Computed values

We ran HSE on AuRbCs3Br3 in No. 38 and found that its calculated bandgap is 3.98 eV. In experiments on unstrained SnTe (rock salt, Fm-3m), the band gap is 0.18 eV. We ran GGA-PBEsol on rock-salt tin telluride in No. 225 (-1.5% uniaxial deformation along [001]) and found that its calculated bandgap is 0.00 eV. We ran r2SCAN+D3(BJ) on In4Se3S3 in No. 8 and found that its calculated bandgap is 1.17 eV. When PdPtMgSi in No. 216 is calculated with HSE, the calculated bandgap is 0.00 eV. We ran LDA on PdSe2F in No. 20 (+3% strain along [100], no Poisson relaxation) and found that its calculated bandgap is 0.00 eV. When SnZnCu2SeS3 in No. 8 is calculated with mBEEF (remark: doubtful: the gap is so narrow that the bands may be crossed or inverted), the calculated bandgap is 0.07 eV. When Os2Se5 in No. 12 is calculated with HSE, the calculated bandgap is 0.00 eV. We ran revTPSS on Sr3SSe2 in No. 71 and found that its calculated bandgap is 2.31 eV. We ran r2SCAN+rVV10 on cubic cadmium peroxide and found that its calculated bandgap is 1.90 eV. When CsH2N in No. 8 ((100)-plane biaxial strain: +2%, cell clamped out of plane) is calculated with DD-PBE0, the calculated bandgap is 4.89 eV. When Nb2ZrN in No. 129 is calculated with HSE12s, the calculated bandgap is 0.00 eV. When AgPdSr2 in No. 123 is calculated with PBEsol+SOC, the calculated bandgap is 0.00 eV. We ran r2SCAN-L on LiSi2As3 in Imm2 (on the lattice of LiSi2P3) (remark: doubtful: the gap is so narrow that the bands may be crossed or inverted) and found that its calculated bandgap is 0.13 eV. When WHfSi in No. 129 is calculated with HSE, the calculated bandgap is 0.00 eV. When In2RhY in No. 63 (-0.8% (100) biaxial strain) is calculated with r²SCAN, the calculated bandgap is 0.00 eV. We ran HSE on TaNb3CN in Cm (on the lattice of TaMo3CN) and found that its calculated bandgap is 0.00 eV.